Calculated properties

Measurements on AlAsO4 (P3121) find a volume of 13.68 Å³/atom (diffraction). DFT-r2SCAN predicts that tetragonal AlAsO4 in I41md has a mean atomic volume of 9.0 Å³/atom.